Experiment gives CeRhAs (Pnma) a volume of 19.92 Å³/atom (diffraction).
Task: estimate the r²SCAN result for CeRhAs (Pnma).
Answer: volume 20 A^3/atom

When FeC2O4·2H2O (C2/c) is measured, the volume is 9.96 Å³/atom (diffraction).
Task: estimate the r²SCAN+U+rVV10 result for FeC2O4·2H2O (C2/c).
Answer: volume 9 A^3/atom

Task: estimate the r²SCAN result for B1 Ge2 Ru2 Sr1 (P4/mmm).
Answer: volume 17 A^3/atom

Q: What does r²SCAN give for As3 Hf2 Si1 (P-4m2)?
A: The volume is 18 A^3/atom.